Calculated properties

* TiRuPtZn intermetallic [#216]: DFT-HSE06 theoretical bandgap 0.00 eV
* C8H24Cl2AuN4O8 [P-1]: HSE06+D3(BJ) (remark: doubtful: the cells may be in different spin or electronic states, so their differences needn't come from the stated change) theoretical bandgap 0.00 eV
* AsOYZn [#129]: DFT (LDA) theoretical bandgap 1.16 eV [measured: band gap 1.9 eV (optical)]
* gold zinc tin sulfide Au2ZnSnS4 [#121], with the lattice vectors of Ag2ZnSnS4: DFT-HSE06 theoretical bandgap 0.34 eV
* yttrium cobalt palladium carbide Y2CoPdC [#123], -1% (001) biaxial strain: DFT-HSE06 theoretical bandgap 0.00 eV
* NaAlSe2 [I-42d], +0.8% uniaxial strain along [110]: DFT (LDA) theoretical bandgap 2.40 eV
* CdSSeZn [#25]: DFT-HSE06 theoretical bandgap 2.06 eV [measured: Cd0.5Zn0.5S0.5Se0.5 (wurtzite, P63mc): band gap 2.45 eV (film, 300 K, optical transmission)]
* TiGa7 intermetallic [#225], +0.5% (001) biaxial strain: DFT-HSE06 theoretical bandgap 0.00 eV